When FMg6NSi2 (Fm-3m) (biaxially strained by -0.8% in the (111) plane) is calculated with r2SCAN meta-GGA, the calculated band gap is 0.00 eV.
When BrCdClFK (P1) is calculated with r2SCAN meta-GGA, the calculated band gap is 4.12 eV.
When an ultrathin sheet of yttrium iodide (YI3) is calculated with PBEsol+SOC, the calculated band gap is 1.79 eV.
We ran PBEsol+DMFT on Co2CrNNi (P4/mmm) and found that its calculated band gap is 0.00 eV.
When xenon (Xe) (P6_3/mmc) (at 4 gigapascals) is calculated with PBEsol+D3, the calculated band gap is 6.29 eV. Experimentally, Xe (solid, Fm-3m) at ambient pressure has a band gap of 9.28 eV (exciton absorption spectrum).
We ran HSE06 hybrid DFT on La3O7Pt2 (I4/mmm) and found that its calculated band gap is 0.00 eV.
When Co5Pd4 (I4/mmm) is calculated with PBEsol+DMFT, the calculated band gap is 0.00 eV.
We ran GW (G₀W₀@HSE06) on 1T-hafnium diselenide (+1.12% shear deformation between [11-20] and [1-100]) and found that its calculated band gap is 1.40 eV. When unstrained HfSe2 (CdI2-type layered hexagonal, P-3m1) is measured, the band gap is 1.22 eV (single crystal, 300 K, optical absorption).
When aluminum tetraoxycarbide (Al4CO4) (Cmc2_1) is calculated with evGW0@r²SCAN, the calculated band gap is 6.36 eV.
We ran B3PW91 on Mg2MnCl6 (C2/m) (spins alternating (110) planes) and found that its calculated band gap is 5.48 eV.
When NTi4 (Cmce) is calculated with r2SCAN meta-GGA, the calculated band gap is 0.00 eV.
We ran GGA-PBEsol on ordered GeS0.4Se0.2Te0.4 (C2/m) (remark: doubtful: the gap is so narrow that the bands may be crossed or inverted) and found that its calculated band gap is 0.03 eV.
We ran HSE06 hybrid DFT on spinel zinc gallate (Fd-3m) and found that its calculated band gap is 4.34 eV.
We ran HSE06 hybrid DFT on AgHSeZn (R-3m) (in the NaZnSeH lattice) and found that its calculated band gap is 2.28 eV.
We ran HSE06 hybrid DFT on ordered PbS0.25Se0.5Te0.25 (Fmmm) and found that its calculated band gap is 0.64 eV.
We ran r2SCAN meta-GGA on Mo3V5 (P4/mmm) (uniaxially strained by +2.4% along [001]) and found that its calculated band gap is 0.00 eV.
We ran MS1 on NiRh4Ti3 (P4/mmm) and found that its calculated band gap is 0.00 eV.
When molybdenum diselenide (MoSe2) (P-6m2) (at 2 gigapascals) is calculated with evGW0@PBEsol, the calculated band gap is 1.16 eV. In experiments on MoSe2 (P63/mmc) at ambient pressure, the band gap is 1.1 eV (indirect).
We ran HSE06 hybrid DFT on Re (P63/mmc) and found that its calculated band gap is 0.00 eV. As measured, Re (phase not stated) has a band gap of 0 eV (a metal, no gap).
When In2MgS2Se2 (C2) is calculated with MS2, the calculated band gap is 1.80 eV.
We ran WC on PtRuV2 (Cmmm) and found that its calculated band gap is 0.00 eV.
We ran HSE06 hybrid DFT on Ba2MnS3 (Pnma) (remark: not the ground state) and found that its calculated band gap is 2.28 eV.
When nickel monosilicide (NiSi) (Pmmn) (+3.6% shear deformation between [010] and [100]) is calculated with HSE06 hybrid DFT, the calculated band gap is 0.00 eV. In the lab, unstrained NiSi (Pnma) shows a band gap of 0 eV (metallic, no gap).
When Hf2GeSiO8 (P-4m2) (+1.5% biaxial strain in the (001) plane, other dimensions held) is calculated with HSE06@PBE, the calculated band gap is 4.17 eV.